Simulation summary

crystal; space group; system; expt.; theory; atomic volume [A^3/atom]
tetragonal YGaN2; P-4m2; -0.5% strain applied along the [100] axis; -; PBEsol; 14
monoclinic Cu5In; P2/m; -; -; MACE-MPA-0 (machine-learned potential); 14
stannite Cu2HgGeS4; -; -2.25% strain applied along the [110] axis; unstrained Cu2HgGeS4 (I-42m): volume 19.84 Å³/atom (diffraction); PBE0; 20
LiGePSe; R3m; -; -; PBEsol; 21